Compound  Space group  System  Functional  Remark  Result  experiment
LaSc(BO3)2  P-1  (112) surface, against: SiC  band alignment (HSE06, as a correction to r2SCAN)  about 1.1 eV more on a face of like energy  HSE06 VBO for holes coming from cubic SiC 1.20 eV  -
Cu4CdFeIn2Te8  #81  -  r2SCAN meta-GGA  -  calculated bandgap energy 0.00 eV  -
Ti35VBeGe35  #1  -  r2SCAN meta-GGA  -  density 6.24 g/cm3; formation energy with respect to competing phases 50 meV atom⁻¹; energy of cohesion 4.89 eV per atom; Fermi-level density of states 0.26 per eV per atom  -
Tl2ReTc3O16  #2  -  r2SCAN+rVV10  -  calculated bandgap energy 2.16 eV  -
Ni4Al5S  I4/mmm  -  r2SCAN meta-GGA  -  elastic shear modulus 38 GPa; elastic modulus 89 GPa  -
thallous telluride (Tl2Te)  #225  -  DFT (PBEsol)  -  V/N 37.7 Å³ per atom  Tl2Te (C2/c): volume = 32.68 Å³/atom (293 K, diffraction)
Zr10NiSnSb4  #97  -  r2SCAN meta-GGA  -  V/N 21.6 Å³ per atom  -
ordered ZnSe0.25S0.75  #160  -  HSE06 hybrid DFT  -  V/N 20.7 Å³ per atom  -
X2-lutetium monosilicate  -  -  HSE06 hybrid DFT  -  calculated min. direct gap 6.25 eV  optical gap = 6.6 eV (8 K)
BaHfSe3  #63  -  r2SCAN+rVV10  -  density 6.80 g/cm3; formation energy with respect to competing phases 36 meV atom⁻¹; energy of cohesion 5.31 eV per atom  -
ZnSbSe2S(0001) surface  #164  -  r2SCAN+rVV10  -  vacuum work function 6.34 eV  -
AgBe2AlTe4  #31  -  r2SCAN+rVV10  -  bulk modulus B 55 GPa  -
indium sesquiselenide (In2Se3)  #9  -  r2SCAN+rVV10  -  elastic shear modulus 15 GPa; elastic modulus 38 GPa  -
Na2Ba4C12H7  P-3m1  -  r2SCAN+rVV10  -  density 3.50 g/cm3; energy of cohesion 5.11 eV per atom; Fermi-level density of states 0.129 per eV per atom  -
FeTe  Cmc21  -  HSE06 hybrid DFT  -  calculated bandgap energy 2.12 eV  -
Y2BiN  #63  -  r2SCAN meta-GGA  -  calculated bandgap energy 0.00 eV  -